First-principles data

orthorhombic NiFeO$_{5}$P (Pnma, no. 62) by r2SCAN+U → mean atomic volume 10.8 A^3/atom; vs experiment: volume = 10.75 Å³/atom (diffraction)
monoclinic NiHgRb$_{2}$Cl$_{6}$ (C2/m, no. 12) by r2SCAN+rVV10 → mean atomic volume 25.2 A^3/atom
orthorhombic ZnCuLa (Pnma, no. 62) by PBE → mean atomic volume 21.3 A^3/atom
tetragonal CoMn$_{3}$Ba$_{2}$As$_{4}$ (P4$_{2}$/mcm, no. 132) by r2SCAN → mean atomic volume 22.8 A^3/atom
LiHoF4 (I41/a) by r2SCAN+rVV10 → mean atomic volume 11.5 A^3/atom
rhombohedral antimony telluride by r2SCAN+rVV10 → mean atomic volume 32.8 A^3/atom; vs experiment: volume = 31.97 Å³/atom (302 K, diffraction)
cubic PaGdBa$_{2}$O$_{6}$ (Fm$\bar{3}$m, no. 225) by r2SCAN → mean atomic volume 17.4 A^3/atom
TlFe2CrO6 (R3) by r2SCAN+U → mean atomic volume 11.0 A^3/atom
tetragonal MgLiH$_{4}$ (P4/mmm, no. 123) by r2SCAN → mean atomic volume 8.1 A^3/atom
rhombohedral Cr$_{3}$AlMg$_{2}$O$_{8}$ (R$\bar{3}$m, no. 166) by r2SCAN → mean atomic volume 10.1 A^3/atom
rhombohedral AlFeLa$_{2}$O$_{6}$ (R$\bar{3}$, no. 148) by r2SCAN → mean atomic volume 11.6 A^3/atom
CoV2O4(OH) (Cc) by r2SCAN → mean atomic volume 9.4 A^3/atom
Cu2IO6 (P21212) by r2SCAN → mean atomic volume 10.6 A^3/atom
Co3S4 (P-3m1) by r2SCAN → mean atomic volume 17.1 A^3/atom; vs experiment: Co3S4 (Fd-3m): volume = 14.91 Å³/atom (diffraction)
tetragonal NiKO$_{2}$ (P4$_{1}$2$_{1}$2, no. 92) by r2SCAN → mean atomic volume 15.1 A^3/atom
TlSbF6 (R-3m) by HSE06 → mean atomic volume 18.3 A^3/atom
monoclinic Lu$_{3}$Ta$_{2}$O$_{10}$H (Pc, no. 7) by r2SCANh → mean atomic volume 11.6 A^3/atom
orthorhombic Mg$_{2}$SiSe$_{4}$ (Pmn2$_{1}$, no. 31) by HSEsol → mean atomic volume 26.1 A^3/atom
tetragonal Al$_{5}$Fe$_{2}$V (I4/mmm, no. 139) by r2SCAN → mean atomic volume 13.6 A^3/atom
orthorhombic TiFeBa$_{2}$O$_{6}$ (Pmmm, no. 47) by r2SCAN+U → mean atomic volume 12.7 A^3/atom
Ca4PtSb2 (P4/mmm) by PBE → mean atomic volume 29.5 A^3/atom
orthorhombic Be$_{4}$BO$_{4}$N (Cmc2$_{1}$, no. 36) by PBE → mean atomic volume 6.8 A^3/atom
tetragonal TiKCs$_{2}$F$_{6}$ (I4/mmm, no. 139) by HSE06 → mean atomic volume 19.4 A^3/atom; vs experiment: TiKCs2F6 (Fm-3m): volume = 18.93 Å³/atom (diffraction)
orthorhombic IrCoGe$_{2}$ (Pmn2$_{1}$, no. 31) by r2SCAN → mean atomic volume 14.4 A^3/atom
trigonal ordered Cs$_{1.5}$K$_{0.5}$VO$_{3}$F (P$\bar{3}$m1, no. 164) by r2SCAN+rVV10 → mean atomic volume 20.2 A^3/atom
HgCdSe2 (P-4m2) by r2SCAN → mean atomic volume 29.2 A^3/atom
cubic lutetium oxyfluoride (F$\bar{4}$3m, no. 216) by HSE06 → mean atomic volume 12.4 A^3/atom
Ce3In (Pm-3m) by r2SCAN → mean atomic volume 29.4 A^3/atom
tetragonal V$_{4}$LiOF$_{7}$ (P4mm, no. 99) by r2SCAN+U → mean atomic volume 11.5 A^3/atom
tetragonal Al$_{8}$IrFe$_{4}$ (I4/mmm, no. 139) by r2SCAN → mean atomic volume 12.6 A^3/atom
Rb2Ge2O3 (R-3m) by r2SCAN+rVV10 → mean atomic volume 20.0 A^3/atom
triclinic W$_{14}$Na$_{5}$O$_{44}$ (P$\bar{1}$, no. 2) by r2SCAN → mean atomic volume 13.5 A^3/atom